First-principles data

Na$_{2}$PdS (space group Cmcm); DFT-HSE06; theoretical electronic band gap: 0.57 eV
Mg$_{6}$PdTe$_{35}$O$_{78}$ (space group P1); DFT-r2SCAN; formation energy from the elements: -1.25 eV atom⁻¹
K$_{2}$Nb$_{5}$O$_{9}$ (space group P4/mmm), (1 0 0) facet; DFT-r2SCAN; surface formation energy: 1.13 J/m2
Ag$_{2}$Al$_{6}$AsP$_{3}$S$_{4}$ (space group Pm); DFT-r2SCAN; ρ: 3.29 g cm⁻³; energy relative to competing phases: 28 meV per atom; atomisation energy per atom: 4.05 eV atom⁻¹
ZnH(OH) (space group Pnma); DFT-r2SCAN; shear modulus: 9 GPa; Young's modulus: 26 GPa
CsBa$_{2}$TaNb$_{2}$O$_{10}$ (space group P4/mmm); DFT-HSE06; theoretical direct band gap: 3.78 eV; theoretical energy gap including spin-orbit interaction: 3.39 eV
Co3NiSi8 (space group Pm-3m); DFT (LDA); formation energy from the elements: -0.61 eV atom⁻¹
Tl$_{2}$Zn$_{3}$F$_{8}$ (space group C2/m); DFT-HSE06; theoretical direct band gap: 5.28 eV
CdIn2S4 (space group Fd-3m); r²SCAN+rVV10; V/N: 22.9 A^3/atom [experiment: volume = 22.48 Å³/atom (diffraction)]
RaBi2Te4 (space group Pnma); DFT-HSE06; theoretical direct band gap: 1.44 eV; theoretical energy gap including spin-orbit interaction: 0.46 eV
TbPtGe (space group Pnma); DFT-r2SCAN; V/N: 19.4 A^3/atom [experiment: volume = 18.98 Å³/atom (diffraction)]
NaTlTe$_{2}$ (space group I$\bar{4}$2d); r²SCAN+rVV10; ρ: 5.17 g cm⁻³; atomisation energy per atom: 2.59 eV atom⁻¹
Pb3O4 (space group P42/mbc), (110) surface; the study of adsorption in HSE06 (starting from r²SCAN's structures); E$_{ads}$ of OH (HSE06): 1.99 eV
Li$_{11}$Nb$_{4}$O$_{16}$ (space group Cm); DFT-r2SCAN; ρ: 3.88 g cm⁻³; atomisation energy per atom: 5.40 eV atom⁻¹
Zr$_{15}$Ag$_{2}$Hg$_{2}$Sb (space group R$\bar{3}$m), neutral zirconium vacancy; r²SCAN+rVV10; vacancy-induced Δμ$_{tot}$: 0.00 μ_B
ZnBeTe$_{2}$ (space group I$\bar{4}$2d); DFT-HSE06; theoretical direct band gap: 2.87 eV; theoretical energy gap including spin-orbit interaction: 2.50 eV
Hf$_{3}$O$_{4}$(CO$_{4}$) (space group I$\bar{4}$2m); DFT-r2SCAN; formation energy from the elements: -2.99 eV atom⁻¹
Pt$_{4}$AgAu (space group C2/m); DFT-r2SCAN; formation energy from the elements: -0.01 eV atom⁻¹
tetragonal triiron boride (space group I$\bar{4}$), (0 0 1) facet; DFT-r2SCAN; surface formation energy: 2.68 J/m2
calcium nitride (space group C2/m); DFT-HSE06; theoretical electronic band gap: 1.14 eV [experiment: Ca3N2 (α, anti-bixbyite, Ia-3): band gap = 1.55 eV]
KNaMg$_{2}$H$_{6}$ (space group R32); DFT-r2SCAN; net spin moment: 0.00 μ_B/atom
SrAu2SiS4 (space group I222); DFT-r2SCAN; shear modulus: 10 GPa; Young's modulus: 26 GPa
Ga$_{2}$Al$_{5}$IrO$_{12}$ (space group P$\bar{1}$), carriers: electrons; DFT-HSE06; HSE06 conduction-band effective mass in the light-mass direction: 0.36 m_0; largest principal electron effective mass (HSE06): 0.41 m_0; assured HSE06 electron DOS effective mass: 0.38 m_0; minimum same-k energy spacing from the lowest conduction band to the next near the conduction band minimum in HSE06: 0.59 eV; minimum vertical separation between the two lowest conduction bands near the CBM (HSE06, up to 5 eV): 0.59 eV
Sc16CdGe11 (space group P-4); DFT-r2SCAN (remark: the magnetic order is undecided); highest magnetic moment on any atom: 0.10 μ_B; saturation magnetisation μ_0M_s: 0.03 T; absolute spin polarisation at the Fermi level: 42 %
CaTb6PtI12 (space group R-3); r²SCAN+rVV10; formation energy from the elements: -1.59 eV atom⁻¹
ThMnCu4 (space group F-43m); DFT-r2SCAN; incompressibility: 113 GPa
HfMo$_{2}$ (space group Fd$\bar{3}$m), (2 1 1) facet; DFT-r2SCAN; surface formation energy: 2.96 J/m2
NaLiAl3SbTe4 (space group P1); r²SCAN+rVV10; incompressibility: 35 GPa
Mn3Rh4PdAgIn3 (space group P4/nmm); DFT-r2SCAN; shear modulus: 58 GPa; Young's modulus: 154 GPa
B6PoO12 (space group R-3); DFT-r2SCAN; V/N: 12.7 A^3/atom
B$_{8}$SbAs$_{5}$P$_{2}$ (space group Pm); DFT-r2SCAN; net spin moment: 0.00 μ_B/atom
SrAg$_{2}$SiSe$_{4}$ (space group I222); HSE06 with spin-orbit coupling; theoretical electronic band gap: 0.97 eV